Formula	Space group	Case	Theory	Remark	Work function [eV]	measured
RhNiAl₂(110) surface	P4/mmm	10.4 Å thick film	LDA	-	4.99	-
Fe	Fm-3m	(111) surface, 9.8 Å film	PBEsol	doubtful	5.34	Fe (Im-3m): work function 4.81 eV ((111) face)
Ti₂AlN(112̄0) surface	P6₃/mmc	6.0 Å thick film	r2SCAN	-	3.29	-
Ti₂Ga	-	slab cut parallel to the (101̄0) plane, film thickness ~8 Å	PBE	-	3.87	-